| Formula | Symmetry | System | Functional | Cell volume per atom [Å³/atom] | experimental value |
|---|---|---|---|---|---|
| HP1-silicon(IV) sulfide | #14 | +1.6% uniaxial strain along [010] | DFT-LDA | 21.6 | unstrained SiS2 (I-42d): volume 21.34 Å³/atom (diffraction) |
| Zr2N2Te | P63/mmc | at 5 GPa | HSE06 hybrid DFT | 16.0 | - |
| Ni4Ag | C2/m | - | BEEF-vdW | 12.6 | - |
| Ru2GeO | #160 | - | r2SCAN-L | 13.4 | - |